First-principles data

* InSbSeTe2 (R3m, no. 160), uniaxial strain ∥ [1-100]: +0.75%: PBE+D3(BJ) ⟨ε_⊥⟩ -0.282 %
* Th2Cu intermetallic (I4/mcm, no. 140): PET-OMat-S (machine-learned potential) mean atomic volume 26 A^3/atom; vs observed: volume 26.00 Å³/atom (diffraction)
* rock-salt NaBr (Fm-3m), at 4 GPa: PBE average ε_∞ 2.999, long-wavelength index of refraction (isotropic average) 1.732, birefringence n_∥ − n_⊥ relative to the optic axis 0.000; vs observed: NaBr (Fm-3m) at ambient pressure: refractive index 1.64 (single crystal, at 589.3 nm); NaBr (NaCl structure, Fm-3m) at ambient pressure: electronic permittivity 2.6 (290 K)
* AsNbO4 (Cmcm): WC hole eff. mass (directional harmonic avg.) 0.459 m_e
* Hf4Ti2C3N3 (Pm, no. 6), under +6.75% shear between [001] and [010]: PET-OMAD-S (machine-learned potential) strain energy 30.14 meV per atom, shear stress 12.86 GPa
* Ir2Co3Ni intermetallic (C2/m, no. 12), uniaxial strain ∥ [001]: +2.4%: PBE electronic density of states near the Fermi level (within about 0.2 eV) 1.306 states/eV per atom, spin polarization around the Fermi energy -19.07 %, largest on-site spin moment 1.667 μB
* Sr2ZnBi2 intermetallic (Ibam, no. 72): PBE mean atomic volume 34 A^3/atom
* InAl6Sb7 (R3m): RPBE mean atomic volume 32 A^3/atom
* NiAl6 intermetallic (I4/mmm, no. 139): PBE electronic density of states near the Fermi level (within about 0.2 eV) 0.373 states/eV per atom
* Cd3Mg4O7 (cadmium magnesium oxide) (Imm2, no. 44), uniaxial strain ∥ [010]: +0.5%: mBJ electron effective mass m* 0.41 m_e
* Ti3SiO8 (Cmmm, no. 65), lattice parameters set to Sn3SiO8 values: PBE calculated minimum vertical band gap 1.401 eV
* MgZnO2 (magnesium zinc oxide) (P3m1, no. 156): r2SCAN static k value 16
* monoclinic Cr3Te4, -2% isotropic strain within the (010) plane: PBE lattice parameter a 13.82 Å, cell length b 4.063 Å, lattice parameter c 6.831 Å, volumetric mass density 6.547 g/cm^3, avg. NN distance r_NN 2.733 Å, minimum first-shell distance around Te 2.709 Å; vs observed: Cr3Te4 (monoclinic, C2/m): a = 14.02, b = 3.94, c = 6.87 Å (powder XRD, on the paper's own axes)
* NbV3O8 (niobium vanadium oxide) (P2/m, no. 10): MACE-MPA-0 (machine-learned potential) (remark: without LO-TO splitting) highest Γ-point phonon frequency 646 1/cm
* Ga2AlNP2 (Imm2, no. 44), pressurized to 20 GPa: SevenNet-0 (machine-learned potential) mean atomic volume 15 A^3/atom
* WC-type MoN (P-6m2): PBE mean atomic volume 10 A^3/atom; vs observed: MoN (P63mc): volume 10.01 Å³/atom (diffraction)
* Sr2HfTiO6 (P4mm), +3% biaxial strain in the (001) plane: PBEsol out-of-plane strain ε_⊥ for the (001) orientation -1.855 %
* TaNbP2 (tantalum niobium phosphide) (Pc, no. 7): LAK (remark: doubtful: it includes the strain energy of another functional's geometry) formation enthalpy -1.0 eV per atom
* titanium orthosilicate (Cmmm, no. 65): MS2 calculated VBM–CBM gap 1.5 eV
* Cd2SSe (R3m, no. 160), +0.5% isotropic strain within the (0001) plane: WC calculated VBM–CBM gap 0.6 eV
* divanadium nitride (P-31m, no. 162), lattice parameters set to Nb2N values: r²SCAN+rVV10 electronic density of states near the Fermi level (within about 0.2 eV) 0.906 states/eV per atom
* PtSeTe (P3m1, no. 156), 100% unlike-species pairs, P3m1 ordering: r²SCAN+D3(BJ) electronic density of states near the Fermi level (within about 0.4 eV) 0.272 states/eV per atom, total energy minus that of the P-3m1 configuration in which 50% of pairs are unlike -15.40 meV per atom
* K2Cr6O13 (potassium chromium oxide) (C2/m, no. 12): PBE+U mean atomic volume 13 A^3/atom
* HfV2O6 (P-3m1): MACE-MPA-0 (machine-learned potential) compression modulus 244 GPa